Calculated properties

When Cd2Mg2STe3 (P3m1) is calculated with GGA-PBEsol, the Debye temperature (elastic) is 179.6 K. We ran GGA-PBEsol on Sc2TiC2 (C2/c) and found that its volume is 14.0 A^3/atom. We ran N12 on In4As3Sb (R3m) (-1% biaxial strain in the (0001) plane) and found that its minimum optical phonon frequency ω_min at the Γ point (imaginary modes negative) is 31.80 cm-1. We ran r2SCAN meta-GGA on AlLaPtAu (R3m) and found that its mean density of states in a window of roughly ±0.2 eV centred on EF is 0.556 states/eV per atom, its average electron speed at the Fermi level is 5.801 10⁵ m/s, its polarization-averaged intraband plasma energy is 5.147 eV, its bare in-plane plasma frequency ωp,ab is 5.755 eV, its c-axis Drude plasma frequency is 3.635 eV and its bulk resistivity × MFP, directional mean is 13.04 10⁻¹⁶ Ω m². When LuPtP (Amm2) is calculated with optB88-vdW, the mean density of states in a window of roughly ±0.4 eV centred on EF is 0.366 states/eV per atom. We ran DFT-LDA on NbMo (Pm-3m) (remark: without LO-TO splitting) and found that its highest phonon wavenumber at q = 0 (without LO–TO splitting) is 260 cm-1. When Cd2MgZn3O6 (P1) is calculated with r2SCAN meta-GGA (remark: without LO-TO splitting), the highest phonon wavenumber at q = 0 (without LO–TO splitting) is 552 cm-1. When Sr2N2Cl (C2/c) (-3% biaxial strain in the (001) plane, other dimensions held) is calculated with HISS, the theoretical band gap is 0.00 eV. We ran MS2 on BeCuF4 (P21/c) and found that its magnetic moment is 0.17 μB/atom. We ran r2SCAN meta-GGA on Y3InO6 (R3) (remark: doubtful) and found that its orientationally averaged effective hole mass (harmonic average) is 4.063 m₀. When Pb3SnTe4 (P4/mmm) is calculated with GW (G0W0 from r2SCAN), the theoretical band gap is 0.66 eV. We ran SOGGA on GaAl2P3 (I-4m2) (-1.2% uniaxial strain along [001]) and found that its volume is 20.1 A^3/atom. When Ba5SrB2P2O6 (P-6m2) is calculated with GGA-PBEsol, the electron effective mass is 0.88 m₀. When Sn2HfSiO8 (C2/m) is calculated with PET-MAD-S 1.6 (machine-learned potential), the volume is 11.0 A^3/atom. We ran DFT-LDA on Al2BNP2 (Cm) (remark: doubtful: it includes the strain energy of another functional's geometry) and found that its ΔEf is -0.75 eV/atom. When CaMgBiBr (R-3m) (on the lattice of CaMgBiI) is calculated with HISS+SOC, the theoretical lowest direct band-gap energy E_dir is 1.621 eV. When L12 Pt3Sn (Pm-3m) (-1% biaxial strain in the (001) plane) is calculated with rev-vdW-DF2, the minimum optical phonon frequency ω_min at the Γ point (imaginary modes negative) is 83.46 cm-1. We ran GGA-PBEsol on TiIn6 (Fm-3m) and found that its ΔEf is -0.01 eV/atom. We ran TPSS on Cu2InGaTe4 (I-4) and found that its theoretical band gap is 0.38 eV. Experiment gives Cu2InGaTe4 (alloy, I-42d) a band gap of 1.27 eV (film, optical absorption). When MgCd3Hg2Se6 (P3m1) is calculated with DFT-LDA, the ΔEf is -0.52 eV/atom. When ZrSb2O6F2 (P-3m1) is calculated with rVV10, the volume is 15.1 A^3/atom. We ran HSE06 hybrid DFT on KNa3N4Cl2 (Cm) and found that its volume is 19.0 A^3/atom. When Y3Ru2In (P4/mmm) is calculated with HSE06 hybrid DFT, the c33 is 127.8 GPa, the c44 is 47.48 GPa, the Voigt-Reuss-Hill Poisson ratio ν_VRH is 0.272, the polycrystalline longitudinal sound velocity is 4.606 km/s, the transverse elastic wave velocity in the polycrystal is 2.577 km/s and the Debye temperature (elastic) is 305.6 K. When BeZnHgTe3 (Cc) is calculated with GGA-PBEsol, the bulk elastic modulus is 50 GPa. When Ta2PtGa3 (R-3m) is calculated with DFT-LDA, the mean density of states in a window of roughly ±0.2 eV centred on EF is 0.398 states/eV per atom. We ran vdW-DF-cx on SrCa2LaNi (P4/mmm) (-2.25% biaxial strain in the (100) plane) and found that its mean density of states in a window of roughly ±0.2 eV centred on EF is 0.776 states/eV per atom, its strain energy is 7.457 meV atom⁻¹ and its ⟨σ∥⟩ (tension positive) is -1.616 GPa. We ran GGA-PBEsol on Cs4AgI3 (Cmmm) (at 8 GPa) and found that its minimum optical phonon frequency ω_min at the Γ point (imaginary modes negative) is -48.02 cm-1. We ran PET-MAD-S 1.6 (machine-learned potential) on SnSi3 (P-4m2) (remark: without LO-TO splitting) and found that its highest phonon wavenumber at q = 0 (without LO–TO splitting) is 459 cm-1. We ran HSE06 hybrid DFT on Sn3SiO8 (Cmmm) (on the lattice of Sn3GeO8) and found that its theoretical lowest direct band-gap energy E_dir is 2.745 eV. We ran HSE06 hybrid DFT on CuHfSn (P63mc) and found that its mean density of states in a window of roughly ±0.2 eV centred on EF is 0.293 states/eV per atom. When Ga5PAsSb3 (R3m) (+0.8% biaxial strain in the (10-10) plane) is calculated with GGA-PBEsol, the volume is 25.9 A^3/atom. When BaCoO2 (Cmcm) is calculated with r2SCAN meta-GGA, the mass per unit volume is 5.852 g/cc, the mean nearest-neighbor separation is 2.041 Å, the unit-cell edge length a is 4.095 Å, the b-axis length is 16.29 Å, the lattice parameter c is 3.885 Å and the mean bond length between the Co site and its 4 nearest neighbours is 1.895 Å.